When 2H-tungsten(IV) selenide is calculated with rev-vdW-DF2, the enthalpy of formation is -0.6 eV per atom. Experiment gives WSe2 (P63/mmc) a formation enthalpy of -185.5 kJ/mol (powder, 298.15 K, fluorine combustion calorimetry).
When Y2NAs in #156 is calculated with PBE0@PBE, the calculated E_gap is 2.5 eV.
When CuCo2 in #164 is calculated with PET-OMat-S (machine-learned potential), the atomic volume is 11 Å^3/atom.
When NiAgFe6 in #187 is calculated with LDA (VWN), the magnetization M is 1.2 μB/atom.
We ran r2SCAN+rVV10 on Sc2GeSiO7 in Cm (+1.6% biaxial strain in the (001) plane, other dimensions held) and found that its conduction-band effective mass is 2.12 m_e.
When Ti2SiGe in #47 (under biaxial strain of +1% in the (001) plane) is calculated with DFT-LDA, the calculated E_gap is 0.0 eV.
When BaRu2P2 in I4/mmm is calculated with DFT (PBEsol), the (ρλ)_c is 28.30 10⁻¹⁶ Ω m².
When Re2GaCsO6 in #123 is calculated with RPBE, the mean density of states in a window of roughly ±0.2 eV centred on E_F is 0.559 states/eV per atom, the spin polarisation of the electronic states near the Fermi level is -20.50 % and the maximum spin magnetic moment on a single atom is 0.128 Bohr magnetons.
We ran DFT (PBEsol) on Hf2Ti3SiCN3 in Imm2 (at 3 GPa) and found that its atomic volume is 12 Å^3/atom.
When TaVC2 in P4/mmm is calculated with MACE-MPA-0 (machine-learned potential) (remark: without LO-TO splitting), the highest Γ-point phonon frequency is 570 cm-1.
We ran DFT-LDA on Zn2Ti in #194 (lattice parameters set to TiMn2 values) and found that its magnetization M is 0.3 μB/atom.
We ran revPBE on rock-salt zirconium(IV) carbide in #225 and found that its atomic volume is 13 Å^3/atom. When it is measured, the volume is 12.98 Å³/atom (298 K, diffraction).